Simulation summary

| Crystal | Symmetry | System | Theory | Theoretical VBM–CBM gap [eV] | observed |
|---|---|---|---|---|---|
| BiSbSe₃ | - | ultrathin sheet, double layer, interlayer rotation 180°, Se at the Bi top site | LDA | 0.34 | - |
| hexagonal TiSi₂C₃ | P6₃mc | - | GW (G₀W₀@PBE) | 1.72 | - |
| orthorhombic K₂TlInO₂Se₂ | Pmm2 | 1/1 superlattice | PBE+D3(BJ) | 0.00 | - |
| cubic La₄SbBi₃ | Pm-3m | - | PBE | 0.00 | - |
| WSeS | R3m | 4 + 4 superlattice | PBE+D3(BJ) | 0.61 | WSeS (P3m1): optical gap = 1.89 eV (film, 1 layer, 4 K, reflectance contrast and photoluminescence) |
| trigonal GaBPSb | P3m1 | - | LDA | 0.55 | - |
| Mg2ZnCdHg2Te6 | Pmm2 | 1 + 1 superlattice | rev-vdW-DF2 | 0.55 | - |
| monoclinic In₂Al₂As₃Sb | C2 | - | HSE06@PBE | 1.15 | - |
| BiSbTe₃ | - | ultrathin sheet | HSE06 | 1.21 | - |
| hexagonal Cd₂BiCl | P-6m2 | - | r2SCAN | 0.00 | - |
| Al2SeS | - | sheet, two layers, parallel, Se over S | revPBE+D3(BJ) | 1.82 | - |
| tetragonal NaAgO | P4/mmm | 2/2 superlattice | LDA (VWN) | 0.00 | - |
| Na2AuAs | Cmcm | - | PBE | 0.38 | - |
| monoclinic InAlSbAs | Pm | 1/1 superlattice | mBJ | 0.57 | - |
| Ta₂SiS₂ | - | ultrathin sheet, 180°-twisted bilayer, S-on-S stacking | LDA | 0.00 | - |
| gallium selenide (GaSe) | - | ultrathin sheet, 180°-twisted bilayer, Se-on-Se stacking | HSE06@PBE | 2.43 | - |